Compound & Symmetry & Theory & Remark & Calculated E_gap [eV] & measured \\
\hline
CoNi3Si8 & Pm-3m, cubic & r2SCAN meta-GGA & - & 0.0 & - \\
FeInIrS5 & P2/m & HSE06+D3 & - & 1.2 & - \\
GaNbMoO7 & Cc, monoclinic & r2SCAN+rVV10 & - & 2.5 & - \\
ordered Hf0.5Ti0.5O2 & I41/a, tetragonal & HSE06 hybrid DFT & - & 5.0 & Hf0.5Ti0.5O2 (orthorhombic, Pbcn): optical gap = 3.42 eV (film, annealed, indirect allowed transition, XPS Hf:Ti 0.38:0.62, optical absorption) \\
wurtzite CuH & - & HSE06 hybrid DFT & - & 1.5 & - \\
SrCaMoTe4 & P-1 & r2SCAN meta-GGA & - & 0.0 & - \\
CuNiMoO5 & C2/c, monoclinic & HSE06 hybrid DFT & - & 2.7 & - \\
Sn2Ge & Pnma, orthorhombic & r2SCAN meta-GGA & - & 0.0 & - \\
Mg3InN3 & P2/m, monoclinic & HSE06 hybrid DFT & - & 2.1 & - \\
GeSb4Se4 & R-3m & r2SCAN+rVV10 & without spin-orbit coupling & 0.0 & - \\
Mg2CoO4 & P4122, tetragonal & r2SCAN+U & - & 1.9 & - \\
Au3GaO4 & P-1, triclinic & r2SCAN meta-GGA & - & 0.3 & - \\
SiB2CS2 & R3m, rhombohedral & HSE06 hybrid DFT & - & 2.5 & - \\
LaGaMoO6 & Pna21, orthorhombic & r2SCAN meta-GGA & - & 2.8 & - \\
NaLi3N & Fd-3m, cubic & r2SCAN meta-GGA & - & 0.0 & - \\
Ba3Hf2O7 & I4/mmm & HSE06 hybrid DFT & - & 5.2 & - \\
Cd8Te7Se & F-43m & HSE06 hybrid DFT & - & 1.4 & - \\
Hg2Ru2O7 & Fd-3m, cubic & HSE06 hybrid DFT & - & 1.1 & - \\
Ag2TaXeF11 & Cm, monoclinic & HSE06 hybrid DFT & - & 2.3 & - \\
Ruddlesden-Popper Sr2TiO4 & - & r2SCAN meta-GGA & - & 2.4 & band gap = 3.52 eV (powder, 295 K, diffuse reflectance) \\
NaTiSi2O6 & C2/c, monoclinic & HSE06 hybrid DFT & - & 2.8 & - \\
rock-salt AgBr & Fm-3m & HSE06 hybrid DFT & - & 2.0 & band gap = 2.5 eV (powder, UV-vis diffuse reflectance) \\
V3Tc2C3 & I4/mmm & r2SCAN meta-GGA & - & 0.0 & - \\
V4O9(OH) & Aem2, orthorhombic & HSE06 hybrid DFT & - & 2.0 & - \\